DFT results

With r²SCAN, we obtain for Au2ReCl6 (Fm-3m) a maximum atomic magnetic moment μ_max of 1.61 μB, a μ_0M of 0.00 T, a magnitude of the spin polarization at the Fermi level of 0.0 % and an energy of the lowest non-ferromagnetic order relative to the ferromagnetic state of -79 meV per magnetic atom. With r²SCAN, we obtain for CeRh3Si2 (Imma) (remark: the magnetic order is undecided) a maximum atomic magnetic moment μ_max of 0.92 μB, a μ_0M of 0.11 T, a magnitude of the spin polarization at the Fermi level of 69 % and an energy of the lowest non-ferromagnetic order relative to the ferromagnetic state of 3 meV per magnetic atom. As measured, it has an ordered moment of 1.23 μB (orthorhombic, pseudo-hexagonal, single crystal, for Ce, single-crystal neutron diffraction in field). Calculations on ThMnNi4 (Cmmm) with r²SCAN yield a maximum atomic magnetic moment μ_max of 3.48 μB, a μ_0M of 0.62 T, a magnitude of the spin polarization at the Fermi level of 29 % and an energy of the lowest non-ferromagnetic order relative to the ferromagnetic state of 59.9 meV per magnetic atom. With r²SCAN+U, we obtain for K2ScCrF6 (Fm-3m) (remark: the magnetic order is undecided) a maximum atomic magnetic moment μ_max of 3.97 μB, a μ_0M of 0.37 T, a magnitude of the spin polarization at the Fermi level of 100 % and an energy of the lowest non-ferromagnetic order relative to the ferromagnetic state of 0.0 meV per magnetic atom.